According to HSE, the (100) surface of SiSn (Pmma) (16.6 Å film, hydrogen-capped) has a calculated smallest valence-to-conduction band gap at the same k-point of 1.413 eV.

According to GGA-PBE, a (11-20)-oriented CdPbSSe surface (R3m, no. 160) (thickness t = 8.2 Å) has a calculated smallest valence-to-conduction band gap at the same k-point of 1.679 eV.

At the HSE06@PBE level, cubic potassium fluorosilicate (Fm-3m, no. 225) shows a calculated smallest valence-to-conduction band gap at the same k-point of 9.449 eV. As measured, it has an optical gap of 9.6 eV (powder, 7.3 K, exciton peak in synchrotron VUV luminescence excitation spectrum).

At the GGA-PBEsol level, a (001)-oriented rock salt lead selenide surface (thickness t = 9.3 Å) shows a calculated smallest valence-to-conduction band gap at the same k-point of 0.765 eV. When bulk PbSe (rocksalt, Fm-3m) is measured, the smallest direct gap is 0.29 eV (300 K).

At the GGA-PBE level, a (110)-oriented cubic cadmium telluride surface (thickness t = 4.7 Å) shows a calculated smallest valence-to-conduction band gap at the same k-point of 1.929 eV. Experimentally, bulk CdTe (β, F-43m) has a band gap of 1.44 eV (300 K).

At the HSE level, Na3LiS4 (P-6m2) shows a calculated smallest valence-to-conduction band gap at the same k-point of 2.308 eV.

At the HSE06@PBE level, Sn2SeTe (C2/m) shows a calculated smallest valence-to-conduction band gap at the same k-point of 0.575 eV.

At the HSE06@PBE level, a (010)-oriented ordered Ge0.5Si0.5O2 surface (Pc, no. 7) (thickness t = 21.2 Å) shows a calculated smallest valence-to-conduction band gap at the same k-point of 4.902 eV.